crystal & space group & case & method & result & measured \\
\hline
MgLi$_4$As$_2$ & R-3m, #166 & - & HSE06+D3 & net magnetic moment μ 0.00 μB per atom & - \\
CsK2Sc9Te12 & P-3m1 & - & r2SCAN+rVV10 & calculated energy gap 0.00 eV & - \\
TaPt3 & Pmmn & - & r²SCAN & V/N 15.6 Å³ per atom & volume = 15.39 Å³/atom (diffraction) \\
Al$_2$Fe$_3$Mo & P-3m1, #164 & - & r²SCAN & bulk modulus B 234 GPa & - \\
Bi$_3$Nb$_2$Sc$_3$ & P6$_3$/mcm, #193 & (10-10) surface plane & r2SCAN+rVV10 & specific surface energy 1.07 J/m^2 & - \\
TiBe$_2$O$_4$ & R-3, #148 & (21-31) surface plane & r²SCAN & specific surface energy 1.10 J/m^2 & - \\
Zr$_2$Ta$_3$C$_4$Bi$_2$ & P-3m1, #164 & - & GGA-PBEsol & net magnetic moment μ 0.00 μB per atom & - \\
ZnBaS$_2$ & P3$_1$21, #152 & - & r²SCAN & crystallographic density D$_x$ 4.09 g/cc; decomposition energy ΔE$_d$ (compound minus competing phases) 52 meV per atom; cohesive energy 4.02 eV/atom & - \\
Ru$_7$Ti$_6$Mg & R-3, #148 & (14-50) surface plane & r²SCAN & specific surface energy 2.69 J/m^2 & - \\
Bi$_4$InMg$_5$ & P-3m1, #164 & (0001) surface plane, slab: large & r²SCAN & ΔE_NH$_3$* (r2SCAN) -0.79 eV & - \\
InLiSiO$_4$ & Pnma, #62 & - & r²SCAN & crystallographic density D$_x$ 4.60 g/cc; decomposition energy ΔE$_d$ (compound minus competing phases) -10 meV per atom; cohesive energy 5.36 eV/atom & - \\
CsLi2Bi & P63/mmc & - & r2SCAN+rVV10 & crystallographic density D$_x$ 4.41 g/cc; decomposition energy ΔE$_d$ (compound minus competing phases) 8 meV per atom; cohesive energy 2.25 eV/atom & - \\